Q: What does PBE give for ordered In0.5Ga0.5Te (space group I4/mcm) (+1.6% uniaxial deformation along [001])?
A: The energy relative to the unstrained cell is 1.172 meV/atom and the uniaxial stress, positive in tension is 0.823 GPa.

Q: What does SevenNet-l3i5 (machine-learned potential) give for Hf4SO7 (space group P1) (+1% uniaxial deformation along [010])?
A: The energy relative to the unstrained cell is 0.608 meV/atom and the uniaxial stress, positive in tension is 1.628 GPa.

Q: What does PBEsol give for manganese(II) sulfide (MnS) (space group Fm-3m) (remark: not the ground state)?
A: The bulk modulus is 62 GPa.
Experiment gives it a bulk modulus of 72 GPa (alabandite, powder, isothermal, static compression).

Q: What does PBE give for HfN (space group P63/mmc) (+2.4% uniaxial strain along [0001])?
A: The volume is 12 Å³/atom.
Experiment gives unstrained HfN (Fm-3m) a volume of 11.53 Å³/atom (diffraction).

Q: What does SevenNet-l3i5 (machine-learned potential) give for ordered Cr2S1.5Se1.5 (space group R3)?
A: The volume is 19 Å³/atom.

Q: What does PET-OMAD-S (machine-learned potential) give for MoZrCN (space group P4/mmm)?
A: The bulk modulus is 254 GPa.

Task: estimate the PBEsol result for Co3Al4 intermetallic (space group C2/m).
Answer: density of states within about 0.2 eV of the Fermi level 0.890 states/eV per atom

Q: What does HSE06 give for the gallium aluminum oxide GaAlO3 (space group R3c)?
A: The computed band gap is 5.8 eV.
Measurements on GaAlO3 (alloy, R-3c) find a band gap of 6.45 eV (film, XPS energy-loss onset).

Task: estimate the LDA result for MgS (space group F-43m).
Answer: static permittivity 7
Experimentally, MgS (rock salt, Fm-3m) has a static permittivity of 11.

Q: What does r²SCAN+rVV10 give for calcite CaCO3 (space group R-3c)?
A: The hole mass (harmonic mean over directions) is 2.730 m_e.

Q: What does r2SCAN give for Nd2Au2GaBi (space group P-6m2)?
A: The net moment is 1.2 μB/atom.

Q: What does PBEsol+D3(BJ) give for the lutetium aluminum oxide LuAl3O6 (space group R3)?
A: The energy of formation is -3.4 eV/atom.